Simulation summary

Y3InN4 (Pm-3m) was studied in PET-MAD-S 1.6 (machine-learned potential), where its VRH shear modulus G equals 114.5 GPa, its modulus of elasticity (Hill average) equals 276.8 GPa, its C11 equals 309.7 GPa, its C12 equals 82.50 GPa and its C44 equals 115.1 GPa. 1T-PtSe2 (P-3m1) was studied in DFT-LDA, where its electronic density of states near the Fermi level (within about 0.2 eV) equals 0.265 states/eV per atom and its mean Fermi velocity ⟨v_F⟩ equals 4.834 10⁵ m/s. rhombohedral ScInN₂ (scandium indium nitride) (R-3m) (+1% isotropic strain within the (0001) plane) was studied in HSE, where its calculated lowest direct bandgap equals 2.627 eV. tetragonal WSe₃ (tungsten selenide) (P4/ncc) was studied in GFN1-xTB (tight binding) (remark: doubtful: it relaxed to a cell whose proportions differ from the given one's by over 8%), where its atomic volume equals 25.9 Å^3/atom. tetragonal Mg₂HfTiO₆ (magnesium hafnium titanium oxide) (P4/mmm) was studied in MACE-MPA-0 (machine-learned potential) (remark: without LO-TO splitting), where its ω_max(Γ) equals 848 cm-1. tetragonal intermetallic RuNiAl₂ (P4/mmm) (-1.5% isotropic strain within the (001) plane) was studied in GGA-PBE, where its atomic volume equals 12.7 Å^3/atom. orthorhombic SiC (Imm2) was studied in GGA-PBE, where its atomic volume equals 11.5 Å^3/atom. Measurements on SiC (R3m) find a volume of 10.33 Å³/atom (diffraction). Within GW (G₀W₀@PBEsol), cubic Al₃GaP₄ (aluminum gallium phosphide) (P-43m) (-0.8% isotropic strain within the (111) plane) is found to have a calculated energy gap of 2.15 eV. TiPtTe4 (P2/m) was studied in PBE+D3(BJ), where its ρ_calc equals 8.192 g/cc, its average nearest-neighbour interatomic distance equals 2.723 Å, its length of lattice vector a equals 5.812 Å, its cell length b equals 3.915 Å, its unit cell dimension c equals 6.710 Å and its interaxial angle β in the conventional cell equals 90.48 °. orthorhombic In₂O₃ (indium oxide) (Fdd2) was studied in r²SCAN, where its electron effective mass equals 0.18 mₑ. Measurements on In2O3 (cubic, Ia-3) find an electron mass of 0.3 m_e. monoclinic B₆AlSb₇ (Cm) was studied in GGA-PBE, where its average distance from the B site to its 4 nearest neighbors equals 2.313 Å. Within r²SCAN, orthorhombic Sn₂GeSiO₈ (Pmmm) (+2% equibiaxial strain in (100), other strain components zero) is found to have a calculated lowest direct bandgap of 1.689 eV. hexagonal BN (P-6m2) was studied in rev-vdW-DF2, where its VRH shear modulus G equals 95.62 GPa, its modulus of elasticity (Hill average) equals 233.8 GPa, its C11 equals 885.2 GPa, its C12 equals 200.8 GPa and its C13 equals 0.40 GPa. When BN (cubic, F-43m) is measured, the shear modulus is 405 GPa (polycrystal, 298 K). When BN (hexagonal, P63/mmc) is measured, the Young's modulus is 35 GPa (ceramic, hot-pressed, perpendicular direction). Within r²SCAN, a sheet of WReO6 (+2.4% biaxial strain in its plane) is found to have a calculated energy gap of 0.00 eV. orthorhombic MgCd₃Se₄ (magnesium cadmium selenide) (Amm2) (+3% axial strain along [100] at fixed cross-section) was studied in GGA-PBE, where its harmonic average of the effective mass of holes over crystal directions equals 0.240 mₑ, its strain energy per atom equals 5.446 meV/atom and its axial stress under uniaxial loading (tensile positive) equals 2.004 GPa. Within PET-OMat-S (machine-learned potential), CaAl2HfO6 (Imm2) is found to have an atomic volume of 10.2 Å^3/atom.